Simulation summary

HfTaW₂Si₂ (space group Fmm2, orthorhombic), neutral antisite Ta on the W sublattice (TaW), supercell size: 36 atoms, reference: pure elements
functional: DFT (LDA)
remark: doubtful: it includes the strain energy of another functional's geometry
formation energy: -0.8 eV

rhombohedral Al₄C₃ (space group R3̄m, rhombohedral), substitutional Cu impurity at the Al site (CuAl) (site 2 of 2), on 1 of 16 sublattice sites
functional: GAM
remark: doubtful: the moment doesn't fit the electron count, so bands are partly filled on this k-mesh
calculated widest gap near the Fermi level: 1.656 eV
calculated gap between filled and empty levels: 0.000 eV
observed: undoped Al4C3 (R-3m): band gap 2.3 eV (single crystal, optical absorption)

CoNi₂CuPt (space group C2, monoclinic)
functional: PET-OMat-S (machine-learned potential)
formation energy: 0.0 eV per atom

GdLa₃O (space group Cmmm, orthorhombic), substitutional Lu impurity at the Gd site (LuGd), on 1 of 6 sublattice sites
functional: PET-OMat-S (machine-learned potential)
substitution energy: -0.1 eV

(112̄0)-oriented SrMgZn₂Ge₂ surface (space group P3̄m1, trigonal), 10.7 Å thick layer
functional: DFT-HSE06
density of states within about 0.2 eV of the Fermi level: 0.059 states/eV per atom

WMo2CrN4 (space group P-6m2)
functional: DFT-r2SCAN
formation energy: -0.4 eV per atom

(010)-oriented MgTl₂Cl₄ surface (space group C2/m, monoclinic), 9.5 Å thick layer
functional: DFT-PBEsol
surface energy: 0.2 J/m²

(010)-oriented ZrCoSi surface (space group Pnma, orthorhombic), 7.6 Å thick layer
functional: DFT-PBEsol
work function: 4.3 eV

CaAuAs (space group P-6m2), (11-20) surface, 19.5 Å film
functional: HSE12s
calculated band gap: 0.0 eV

CuFeBr₃I (space group P1, triclinic), substitutional S impurity at the Br site (SBr) (site 2 of 3), on 1 of 12 sublattice sites
functional: DFT-PBEsol
substitution energy: 1.2 eV

YScSi3Ge3 (space group C2/m)
functional: DFT-r2SCAN
formation energy: -0.4 eV per atom

Ta2PtPd4 (space group C2/m), (001) surface, 12.6 Å film
functional: DFT-HSE06
calculated band gap: 0.0 eV

CdZn₂S₂Te (space group P3m1, trigonal), neutral missing S atom (VS) (next to 1 Cd and 3 Zn), supercell size: 24 atoms
functional: vdW-DF3-opt2
calculated widest gap near the Fermi level: 0.739 eV
calculated gap between filled and empty levels: 0.739 eV

A15 V₃Al, substitutional Ag impurity at the Al site (Ag_Al), dopant: Ag, 25%
functional: WC
density of states within about 0.4 eV of the Fermi level: 1.280 states/eV per atom
net spin moment of the cell: 0.000 μB
largest spin moment on one atom: 0.000 μB

HfW₂MoSi₇As (space group Cmmm, orthorhombic), well-separated dopants
functional: PET-OMAD-S (machine-learned potential)
interaction energy of the pair (negative for attraction): 0.040 eV

RbCsAu₄AsP (space group F222, orthorhombic)
functional: DFT-r2SCAN
mean distance from As to its 4 nearest neighbours: 2.443 Å